orthorhombic BaSi2O5 (#62)
functional: PBEsol
static εr: 8
experimental value: static permittivity = 6.7 (polycrystal, 92% dense, Hakki-Coleman resonator)

antifluorite Mg2Ge (#225)
functional: HSE06+D3
remark: of the electrons alone, at long wavelengths
refraction index: 3.57
birefringence: 0.000
experimental value: refractive index = 3.9 (at 550 nm, approximate value)

orthorhombic TlTiO(PO4) (#33)
functional: r²SCAN+D3
remark: D3 may have made this false
high-frequency dielectric constant: 4.24

cubic Pd2MnSn intermetallic (#225)
functional: r²SCAN0
spin contribution to the Mn magnetic moment: 4.49 μ_B
experimental value: ordered moment = 4.2 μB (for Mn)

vacancy-ordered double perovskite Rb2SnBr6, at the r2SCAN+rVV10 geometry
functional: PBEsol-1/2
computed lowest direct bandgap: 2.19 eV

rock-salt PbSe
functional: OFR2
shear modulus (isotropic average): 30.8 GPa
isotropic Young's modulus: 77.8 GPa
isotropic Poisson's ratio: 0.265
C11: 141 GPa
C12: 12.5 GPa
C13: 12.5 GPa
experimental value: shear modulus = 25.4 GPa, Young's modulus = 64.8 GPa, Poisson's ratio = 0.29 (300 K, from measured sound speeds, ultrasonic pulse-echo), C11 = 123.7 GPa (300 K), C12 = 19.3 GPa (300 K)

tetragonal thallium silver telluride (TlAgTe2) (#119)
functional: optB86b-vdW
volume per atom: 29 A^3/atom
experimental value: volume = 29.23 Å³/atom (diffraction)

D022 TiAl3
functional: PBEsol
unit cell dimension a: 3.816 Å
unit-cell parameter c: 8.553 Å
experimental value: a = 3.848, c = 8.596 Å

corundum-type Cr2O3
functional: optB88-vdW
spin contribution to the Cr magnetic moment: 2.22 μ_B
experimental value: ordered moment = 2.48 μB (for Cr, by spherical neutron polarimetry)

P-phase NaNbO3
functional: PBE
computed lowest direct bandgap: 2.43 eV
experimental value: smallest direct gap = 4.45 eV (295 K, spectroscopic ellipsometry)

Cs2AgBiCl6 double perovskite
functional: RPBE
shear modulus (isotropic average): 3.21 GPa
isotropic Young's modulus: 9.03 GPa
isotropic Poisson's ratio: 0.405
C11: 17.0 GPa
C12: 15.2 GPa
C13: 15.2 GPa
experimental value: C11 = 42.8 GPa (single crystal, 293 K, Brillouin light scattering), C12 = 21.2 GPa (single crystal, 293 K, Brillouin light scattering)

orthorhombic barium lanthanum indium sulfide (BaLa2In2S7) (#55), with r2SCAN cell and atomic positions
functional: PBE0
computed electronic band gap: 2.9 eV

HgIn2Te4 (I-42m)
functional: r²SCAN0
bulk elastic modulus: 29 GPa
experimental value: bulk modulus = 29.9 GPa (defect stannite, single crystal, ultrasonic pulse superposition)

6H-B Ba3NiSb2O9
functional: B3LYP
unit cell dimension a: 5.870 Å
unit-cell parameter c: 14.470 Å
experimental value: a = 5.837, c = 14.392 Å (diffraction)

monoclinic CsBa2SnS4Cl (#14)
functional: PBE+D3
unit cell dimension a: 9.983 Å
b-axis length: 8.839 Å
unit-cell parameter c: 12.503 Å
unit-cell angle β: 90.96 degrees

orthorhombic Cs2CdGe3Se8 (#19)
functional: HSE06
computed lowest direct bandgap: 2.65 eV
experimental value: band gap = 2.49 eV (orthorhombic)

orthorhombic barium yttrium indium telluride (Ba2YInTe5) (#36)
functional: HSE06
volume per atom: 37 A^3/atom
experimental value: volume = 35.49 Å³/atom (153 K, diffraction)

Nd3Ni13B2 (P6/mmm)
functional: B3LYP
ΔEf: -0.4 eV per atom

marcasite-type FeSe2 (#58)
functional: revPBE+D3
spin contribution to the Fe magnetic moment: 0.00 μ_B

TbN (Fm-3m)
functional: PBEsol
shear modulus (isotropic average): 129 GPa
isotropic Young's modulus: 309 GPa
isotropic Poisson's ratio: 0.201
C11: 364 GPa
C12: 77.0 GPa
C13: 77.0 GPa

Ca2Mg5Si8O22(OH)2 (C2/m)
functional: PBE
ΔEf: -2.7 eV per atom
experimental value: formation enthalpy = -12306 kJ/mol, or -3.1107 eV/atom (tremolite, 298 K, assessed for consistency with phase equilibria)

MAX-phase Cr2AlC
functional: r²SCAN+rVV10
cohesive energy (Ec): 4.88 eV per atom

α-KYbW2O8
functional: r²SCAN+rVV10
ΔEf: -2.7 eV per atom

rock-salt NaF, with r2SCAN cell and atomic positions
functional: G₀W₀@HSE06
computed lowest direct bandgap: 12.37 eV
experimental value: band gap = 11.5 eV

orthorhombic rhenium phosphide (Re2P) (#62)
functional: rev-vdW-DF2
C33: 508 GPa
C44: 211 GPa
C66: 178 GPa

fluorite-type LaH2 (Fm-3m)
functional: r²SCAN+D4
magnetization M: 0.0 μB per atom

B2 ScRu (#221)
functional: vdW-DF-cx
volume per atom: 16 A^3/atom
experimental value: volume = 16.43 Å³/atom (diffraction)

α-LiBO2
functional: r²SCANh
ΔEf: -2.6 eV per atom
experimental value: formation enthalpy = -246 kcal/mol, or -2.667 eV/atom (polycrystal, 298 K, solution calorimetry)

tetragonal BaC2
functional: revPBE+D3
volume per atom: 23 A^3/atom

szomolnokite (FeSO4·H2O)
functional: vdW-DF-cx
volume per atom: 10 A^3/atom
experimental value: volume = 10.12 Å³/atom (193 K, diffraction)

ThCr2Si2-type BaPd2As2 (#139)
functional: optB88-vdW
ΔEf: -0.8 eV per atom

Fe2P-type Pt2Ge (#189)
functional: HSE06
ΔEf: -0.5 eV per atom